{"compound": "SnInO4", "space_group": "I-4m2", "method": "DFT-PBEsol", "volume per atom [Å³/atom]": 14.5}
{"compound": "PbSnO3 (lead metastannate)", "space_group": "I4/m", "system": "5 GPa", "method": "PET-MAD-S 1.6 (machine-learned potential)", "volume per atom [Å³/atom]": 15.3, "expt.": "PbSnO3 (Fd-3m) at ambient pressure: volume 15.39 Å³/atom (diffraction)"}
{"compound": "SrLuF5", "space_group": "Immm", "method": "PET-MAD-S 1.6 (machine-learned potential)", "volume per atom [Å³/atom]": 18.9}
{"compound": "RuCu3Al3", "space_group": "R3m", "method": "hybrid DFT (HSE06)", "volume per atom [Å³/atom]": 13.7}
{"compound": "Ti3MoGa2", "space_group": "Cmmm", "method": "r2SCAN+SOC", "volume per atom [Å³/atom]": 15.6}
{"compound": "CaNiO3", "space_group": "Pm-3m", "method": "DFT-PBEsol", "remark": "doubtful", "volume per atom [Å³/atom]": 10.2}
{"compound": "Ti3Ru2Mg3", "space_group": "P-62m", "method": "optPBE-vdW", "volume per atom [Å³/atom]": 17.5}
{"compound": "Nb4TiC3", "space_group": "P63/mmc", "method": "DFT (r2SCAN)", "volume per atom [Å³/atom]": 13.3}
{"compound": "AlBN2", "space_group": "P-4m2", "system": "biaxially strained by +1.5% in the (110) plane", "method": "PET-OMat-S (machine-learned potential)", "volume per atom [Å³/atom]": 8.3}
{"compound": "InAlO3", "space_group": "R3c", "system": "biaxially strained by -3% in the (10-10) plane", "method": "DFT-PBEsol", "volume per atom [Å³/atom]": 9.8}
{"compound": "Cd4Pd2GaAl", "space_group": "P-6m2", "method": "DFT (r2SCAN)", "volume per atom [Å³/atom]": 18.5}
{"compound": "CCl3F3Si", "space_group": "C2/m", "system": "at 6 GPa", "method": "HSE06+D3", "volume per atom [Å³/atom]": 16.2, "expt.": "CCl3F3Si (C2/m) at ambient pressure: volume 21.24 Å³/atom (diffraction)"}
{"compound": "Y2PdMn3Ga4", "space_group": "P-4m2", "method": "DFT (r2SCAN)", "volume per atom [Å³/atom]": 18.6}
{"compound": "Ru2Ge", "space_group": "P-62m", "method": "HISS+SOC", "volume per atom [Å³/atom]": 13.8}
{"compound": "CaMgZn2Se4", "space_group": "P1", "method": "hybrid DFT (HSE06)", "volume per atom [Å³/atom]": 27.3}
{"compound": "CIN", "space_group": "Pmmn", "method": "rVV10", "volume per atom [Å³/atom]": 25.6}
{"compound": "C4HN5", "space_group": "P21/c", "system": "6 GPa", "method": "r2SCAN+D3(BJ)-ATM", "volume per atom [Å³/atom]": 9.9, "expt.": "C4HN5 (P21/c) at ambient pressure: volume 12.52 Å³/atom (110 K, diffraction)"}
{"compound": "K2Sb2TeSe3", "space_group": "P1", "method": "PET-OMat-S+D3(BJ) (machine-learned potential)", "volume per atom [Å³/atom]": 33.4}
{"compound": "AgAlGeO4", "space_group": "I-4", "system": "biaxially strained by -2.4% in the (001) plane", "method": "CHGNet 0.3.0 (machine-learned potential)", "volume per atom [Å³/atom]": 14.7}
{"compound": "AlPO4 (aluminum orthophosphate)", "space_group": "P6422", "system": "biaxially strained by -1% in the (0001) plane", "method": "SevenNet-0 (machine-learned potential)", "volume per atom [Å³/atom]": 14.5, "expt.": "unstrained AlPO4 (P3121): volume 12.86 Å³/atom (diffraction)"}
{"compound": "NiAs-type NbS", "space_group": "P63/mmc", "system": "at 2.5 GPa", "method": "DFT (LDA)", "volume per atom [Å³/atom]": 14.8, "expt.": "NbS (P63/mmc) at ambient pressure: volume 15.42 Å³/atom (diffraction)"}
{"compound": "Ti3Mo2Cu", "space_group": "P4/mmm", "method": "HISS", "volume per atom [Å³/atom]": 15.3}
{"compound": "Na2BrI", "space_group": "Imma", "method": "MACE-MPA-0 (machine-learned potential)", "volume per atom [Å³/atom]": 31.3}
{"compound": "EuAgGa3", "space_group": "I4mm", "method": "PET-OMat-S (machine-learned potential)", "remark": "not the ground state", "volume per atom [Å³/atom]": 21.3}